Task: estimate the optB86b-vdW result for C15 Co2Nb.
Answer: lattice constant a 6.683 Å
As measured, it has a = 6.75 Å (MgCu2 type (C15)).

Task: estimate the r2SCAN0 result for B1 KCl.
Answer: lattice constant a 6.291 Å
Experiment gives KCl (Fm-3m) a = 6.293 Å (fcc, 298 K).

Q: What does revTPSS give for monoclinic WCaSr2O6?
A: The lattice constant a is 5.765 Å, the lattice constant b is 5.891 Å, the lattice constant c is 10.046 Å and the cell angle β is 125.24 degrees.
In the lab, it shows a = 5.77, b = 5.854 Å (powder X-ray diffraction, on the paper's own axes).

Task: estimate the LAK result for monoclinic Ca4LaO10B3 (space group Cm).
Answer: lattice constant a 8.191 Å, lattice constant b 16.134 Å, lattice constant c 3.638 Å and cell angle β 101.29 degrees
In the lab, it shows a = 8.168, b = 16.081, c = 3.63 Å (X-ray diffraction, on the paper's own axes).

Task: estimate the LAK result for Heusler MnCo2Si (space group Fm-3m).
Answer: lattice constant a 5.658 Å
In experiments on it, a = 5.654 Å (L21, 298 K).

Task: estimate the rVV10 result for orthorhombic Ba2SiO4.
Answer: lattice constant a 7.559 Å, lattice constant b 5.849 Å and lattice constant c 10.312 Å
Measurements on it find a = 7.513, b = 5.772, c = 10.225 Å (diffraction, on the paper's own axes).

Q: What does B3LYP give for cubic Ni3S4 (space group Fd-3m)?
A: The lattice constant a is 9.760 Å.
Experimentally, Ni3S4 (Fd-3m) has a = 9.48 Å.

Q: What does RPBE give for rock-salt TmAs?
A: The lattice constant a is 5.794 Å.
Experimentally, it has a = 5.711 Å (NaCl type).